DFT-HSE06 predicts that Sr2YNbO6 (space group C2/m) has a volume per atom of 14 Å³/atom. In the lab, Sr2YNbO6 (P21/c) shows a volume of 14.05 Å³/atom (293 K, diffraction).